First-principles data

PBEsol run on Ti2WAl2 (space group C2/m), (001) in-plane biaxial strain of -1.2% finished: density of states within about 0.2 eV of the Fermi energy = 0.659 states/eV per atom, E_strain = 4.254 meV/atom, average in-plane stress (tensile positive) = -3.813 GPa
r²SCAN+rVV10 run on AgCo3CuAl3 (space group P4mm) finished: density of states within about 0.2 eV of the Fermi energy = 0.430 states/eV per atom, electron spin polarization in an energy window around E_F = -42.75 %, largest atomic spin magnetic moment = 1.932 Bohr magnetons
PBEsol run on CrPdAu6 (space group C2/m) finished: density of states within about 0.2 eV of the Fermi energy = 0.450 states/eV per atom, electron spin polarization in an energy window around E_F = 16.40 %, largest atomic spin magnetic moment = 3.511 Bohr magnetons
SOGGA run on MgCd3Se3Te (space group Pmm2), (001) in-plane biaxial strain of +1% finished: density of states within about 0.2 eV of the Fermi energy = 0.215 states/eV per atom, E_strain = 1.438 meV/atom, average in-plane stress (tensile positive) = 1.118 GPa
LDA run on Sr2IrPt3Al4 (space group P-4m2) finished: density of states within about 0.2 eV of the Fermi energy = 0.434 states/eV per atom
HSE06 run on Ti2Co (space group I4/mmm) finished: density of states within about 0.2 eV of the Fermi energy = 0.550 states/eV per atom, electron spin polarization in an energy window around E_F = 13.96 %, largest atomic spin magnetic moment = 1.659 Bohr magnetons
r2SCAN run on Sc2S (space group P63mc), at 3 GPa finished: density of states within about 0.2 eV of the Fermi energy = 0.856 states/eV per atom
HSE06 run on barium digermanide (space group P-3m1), at the lattice parameters of BaSi2 finished: density of states within about 0.2 eV of the Fermi energy = 0.094 states/eV per atom
LDA run on Cd3SbBr3 (space group Pm-3m) finished: density of states within about 0.2 eV of the Fermi energy = 0.194 states/eV per atom
rev-vdW-DF2 run on RbMnAs (space group P4/nmm) (remark: doubtful: this method may have relaxed the cell to another structure than the given one) finished: density of states within about 0.2 eV of the Fermi energy = 0.430 states/eV per atom, largest atomic spin magnetic moment = 3.279 Bohr magnetons, E_MCA (positive: easy axis, negative: easy plane) = 0.092 meV/atom, magnetocrystalline anisotropy energy density (positive for an easy axis) = 0.483 MJ/m³, atomic orbital magnetic moment (most magnetic element) = 0.023 Bohr magnetons; vs experiment: ordered moment = 4.05 μB (for Mn, at 10.6 K, by neutron diffraction)
optB88-vdW run on AuCu2Li (space group I-4m2) finished: density of states within about 0.2 eV of the Fermi energy = 0.277 states/eV per atom, Fermi-surface average of v_F = 9.570 10⁵ m/s
r2SCAN run on AgInGa5 (space group P4/mmm), (110) in-plane biaxial strain of -2.4% finished: density of states within about 0.2 eV of the Fermi energy = 0.384 states/eV per atom, E_strain = 2.138 meV/atom, average in-plane stress (tensile positive) = -0.735 GPa
LDA run on Cr3Si-type Nb3Si, (111) in-plane biaxial strain of +2.4%, no out-of-plane cell relaxation finished: density of states within about 0.2 eV of the Fermi energy = 1.362 states/eV per atom, E_strain = 24.15 meV/atom, average in-plane stress (tensile positive) = 9.569 GPa
LDA run on Ag3CuIn2 (space group Amm2) finished: density of states within about 0.2 eV of the Fermi energy = 0.266 states/eV per atom
LDA run on Hf3Mn4Al (space group R-3m) finished: density of states within about 0.2 eV of the Fermi energy = 1.016 states/eV per atom, electron spin polarization in an energy window around E_F = -80.60 %, largest atomic spin magnetic moment = 1.804 Bohr magnetons
HSE06 run on RuNi2Cu3 (space group Pm), (010) in-plane biaxial strain of +2%, no out-of-plane cell relaxation finished: density of states within about 0.2 eV of the Fermi energy = 0.501 states/eV per atom
PBEsol run on CdSnBi2 (space group Fm-3m), P = 3 GPa finished: density of states within about 0.2 eV of the Fermi energy = 0.567 states/eV per atom, Fermi-surface average of v_F = 8.910 10⁵ m/s
r2SCAN run on CoPtCu5 (space group R3m), +1.2% biaxial strain in the (0001) plane finished: density of states within about 0.2 eV of the Fermi energy = 0.422 states/eV per atom, electron spin polarization in an energy window around E_F = -25.56 %, largest atomic spin magnetic moment = 1.987 Bohr magnetons, average in-plane stress (tensile positive) = 4.273 GPa
rev-vdW-DF2 run on 1T-Nb2CS2 finished: density of states within about 0.2 eV of the Fermi energy = 0.289 states/eV per atom
r²SCAN+SOC run on AgCu3Al3 (space group I4mm) finished: density of states within about 0.2 eV of the Fermi energy = 0.194 states/eV per atom
PBEsol run on Cr4FeAl5 (space group P4/mmm) finished: density of states within about 0.2 eV of the Fermi energy = 0.724 states/eV per atom, electron spin polarization in an energy window around E_F = -33.37 %, largest atomic spin magnetic moment = 2.465 Bohr magnetons
PBEsol run on TiNbMo2O6 (space group R3), at the lattice parameters of TiVMo2O6 finished: density of states within about 0.2 eV of the Fermi energy = 0.681 states/eV per atom, electron spin polarization in an energy window around E_F = -7.22 %, largest atomic spin magnetic moment = 0.255 Bohr magnetons
TASK run on CrTi3C2N2 (space group P3m1) finished: density of states within about 0.2 eV of the Fermi energy = 0.623 states/eV per atom
SOGGA11 run on WNi7 (space group P-6m2), -3% uniaxial strain along [1-100] finished: density of states within about 0.2 eV of the Fermi energy = 1.245 states/eV per atom, E_strain = 7.623 meV/atom, σ (uniaxial, tension positive) = -6.769 GPa
rMS-RPBEl run on YCu2Sn2 (space group P4/nmm), (001) in-plane biaxial strain of +1% (remark: doubtful) finished: density of states within about 0.2 eV of the Fermi energy = 0.307 states/eV per atom
r²SCAN+SOC run on Hf4MoN4 (space group I4/m) finished: density of states within about 0.2 eV of the Fermi energy = 0.176 states/eV per atom
MS-PBEl run on Ge3Si3C4 (space group R3m) finished: density of states within about 0.2 eV of the Fermi energy = 0.219 states/eV per atom
r2SCAN run on Li3Zn (space group Fm-3m) finished: density of states within about 0.2 eV of the Fermi energy = 0.431 states/eV per atom, Fermi-surface average of v_F = 7.936 10⁵ m/s, polycrystalline shear modulus in the Voigt-Reuss-Hill approximation = 8.45 GPa, E_Hill = 22.71 GPa, elastic constant C11 = 26.49 GPa, elastic constant C12 = 22.89 GPa
HSE06+D3(BJ) run on HgSbAs (space group C2/m) finished: density of states within about 0.2 eV of the Fermi energy = 0.290 states/eV per atom
BEEF-vdW run on La4RhCu3 (space group Pmm2) finished: density of states within about 0.2 eV of the Fermi energy = 1.012 states/eV per atom
TPSS run on TiNbS (space group P4/nmm) finished: density of states within about 0.2 eV of the Fermi energy = 0.592 states/eV per atom
WC run on AuAsSe (space group P2_1/m) finished: density of states within about 0.2 eV of the Fermi energy = 0.456 states/eV per atom